According to r²SCAN, Ca2CuO2I [R-3m] has a computed minimum vertical band gap of 3.014 eV.
According to PET-OMAD-S (machine-learned potential), In2Ga2P3Bi [Cmm2] has a formation energy per atom of -0.12 eV/atom.
According to PBEsol, Al5N2P3 [R3m] (-1.6% uniaxial strain along [11-20]) has a lowest optical phonon frequency at Γ (imaginary shown as negative) of 67.35 cm^-1.
At the PBEsol+DMFT level, VPdNi2Ge2 [P4mm] (at 15 GPa) shows a largest lasting magnetic moment of any d shell in the paramagnetic regime of 0.660 μB, a largest instantaneous d-shell moment m_inst of 2.025 μB and a quasiparticle mass renormalization of 1.448.
According to HSE06, thorianite (ThO2) (at 3 GPa) has a computed E_gap of 6.18 eV. In experiments on ThO2 (Fm-3m) at ambient pressure, the optical gap is 6.0 eV (approximate value).
According to HSE06+BSE, low cristobalite (SiO2) has a lowest direct exciton binding energy of 1.325 eV and a 589 nm refractive index with excitonic contributions included of 1.547. In the lab, SiO2 (P41212) shows a refractive index of 1.49 (cristobalite, at 589 nm, single listed index). In the lab, SiO2 (α-quartz, P3121) shows an exciton binding energy of 0.6 eV (single crystal, approximate, absorption edge minus first exciton peak).
According to MACE-MPA-0 (machine-learned potential), MnZn3Se4 [P-43m] has a formation energy per atom of -0.56 eV/atom.
At the MACE-MPA-0 (machine-learned potential) level, Pd3Si2 [R-3m] (remark: without LO-TO splitting) shows a highest phonon wavenumber at q = 0 (without LO–TO splitting) of 326 cm^-1.
According to HSE06, chalcostibite CuSbS2 (-0.8% biaxial strain in the (001) plane) has a V/N of 20.8 Å^3/atom. In experiments on unstrained CuSbS2 (Pnma), the volume is 20.69 Å³/atom (diffraction).
According to optB86b-vdW, Ga3AlP4 [P3m1] (on the lattice of Ga3AlAs4) has a computed minimum vertical band gap of 0.864 eV.
At the SCAN level, NaAg3SnSe4 [P-43m] shows a V/N of 29.3 Å^3/atom.
At the PBEsol level, Au2CuSn [R3m] shows a compression modulus of 110 GPa.
At the r²SCAN level, MgCd2AsClI2 [Pm] shows a crystal density of 4.180 g/cm³, a mean NN distance of 2.622 Å, a unit-cell parameter a of 7.416 Å, a lattice parameter b of 4.410 Å, a c-axis lattice parameter of 7.452 Å and a lattice angle β of the conventional cell of 91.44 degrees.
At the LDA level, RuPtNiSi3 [R3m] shows a computed E_gap of 0.00 eV.
At the PBEsol level, ZrWCoSi2 [I-4m2] (+1.5% biaxial strain in the (110) plane) shows a V/N of 15.2 Å^3/atom.
According to HSE06, CuSbTe [Pmn21] has a formation energy per atom of 0.00 eV/atom.
According to SevenNet-0 (machine-learned potential), MnRuNiAl [F-43m] (+0.75% uniaxial strain along [001]) has a V/N of 12.8 Å^3/atom.
At the WC level, MgTiRhGa [F-43m] shows a V/N of 14.9 Å^3/atom.
According to WC, AgInSn2 [P4/mmm] has a lowest optical phonon frequency at Γ (imaginary shown as negative) of 29.16 cm^-1.
At the LDA+U level, Sc3CuO6 [P-1] shows a computed minimum vertical band gap of 0.772 eV.
According to PBEsol, ZrSi3C4 [P-4m2] (remark: doubtful) has a hole eff. mass (directional harmonic avg.) of 0.728 mₑ.
At the r²SCAN level, Au2SiBi2 [P21/m] shows a compression modulus of 55 GPa.
At the PBEsol level, NaCa2PO [P4/mmm] shows a compression modulus of 66 GPa.
According to r2SCAN+D3(BJ), La2SeF2Cl2 [R-3m] (+2.4% uniaxial strain along [1-100]) has a computed minimum vertical band gap of 3.041 eV.
At the r²SCAN level, KTlZn2F6 [Fm-3m] shows an average lattice thermal conductivity at 300 K of 1.923 W m⁻¹ K⁻¹ and a mean κ_lat of the monoisotopic crystal at T = 300 K of 1.929 W m⁻¹ K⁻¹.
At the PET-OMAD-S (machine-learned potential) level, Mg3InN [Pm-3m] shows a speed of sound (longitudinal, polycrystalline) of 5.538 km/s, a polycrystalline shear wave velocity of 3.207 km/s and a Debye temperature ΘD from the average sound velocity of 415.2 K.
At the LDA level, MgRh3B [Pm-3m] shows a DOS near EF (about ±0.2 eV) of 0.741 states/eV per atom, a G_VRH of 112.9 GPa, an isotropic Young's modulus in the Voigt–Reuss–Hill (VRH) scheme of 287.8 GPa, an elastic constant C11 of 449.9 GPa, an elastic constant C12 of 94.29 GPa and an elastic constant C44 of 82.60 GPa.
According to r²SCAN, Cd4HgTe5 [R3m] has a conduction-band effective mass of 0.06 mₑ.
At the PBEsol level, NaSrCO3F [P-6m2] (remark: without LO-TO splitting) shows a highest phonon wavenumber at q = 0 (without LO–TO splitting) of 1419 cm^-1.
At the r²SCAN level, YHfRuAg [P4mm] shows an intrinsic resistivity at 300 K of 25.2 uOhm cm.
According to optPBE-vdW, MgCuIn [F-43m] (remark: without LO-TO splitting) has a highest phonon wavenumber at q = 0 (without LO–TO splitting) of 208 cm^-1.
According to PET-OMAD-S (machine-learned potential), NbWRu6Si4 [I4/mmm] (+1% uniaxial strain along [001]) (remark: without LO-TO splitting) has a highest phonon wavenumber at q = 0 (without LO–TO splitting) of 400 cm^-1.